[r2SCAN+rVV10] TiMnSb (001) (space group P4/nmm, tetragonal), 12.1 Å thick film: work function Φ = 3.6 eV
[optB88-vdW] ZrMoN (101) (space group P4/nmm, tetragonal), 11.8 Å thick film: work function Φ = 3.6 eV
[r²SCAN] Ba₂PtNi (11-20) (space group R3m, rhombohedral), 6.5 Å thick film (remark: doubtful): work function Φ = 2.4 eV
[PBEsol] Ti4CO5 (space group C2/m), (100) surface, 12.2 Å film: work function Φ = 3.5 eV
[HSE06] Ti₃Rh₂Pd (110) (space group P4/mmm, tetragonal), 8.2 Å thick film: work function Φ = 4.2 eV
[optB88-vdW] Y₃C (11-20) (space group R-3m, rhombohedral), 3.5 Å thick film: work function Φ = 2.7 eV
[PBEsol] PuSbTe (100) (space group P4/nmm, tetragonal), 6.4 Å thick film: work function Φ = 4.2 eV
[r2SCAN+SOC] Pt (space group I4/mmm), (110) surface, 16.6 Å film: work function Φ = 5.6 eV; vs measured: Pt (Fm-3m): work function = 5.4 eV ((110) face)
[r²SCAN] Ti6InSb2 (space group P-62m), (10-10) surface, 6.3 Å film: work function Φ = 4.1 eV
[HSE06] Rh₃NiB₂ (100) (space group C2/m, monoclinic), 5.5 Å thick film: work function Φ = 4.7 eV
[r²SCAN] PdAu₄Ag₃ (100) (space group I4/mmm, tetragonal), 4.0 Å thick film (remark: doubtful): work function Φ = 4.9 eV
[SCAN+rVV10] MgSc3In2 (space group P4/mmm), (110) surface, 7.5 Å film: work function Φ = 4.1 eV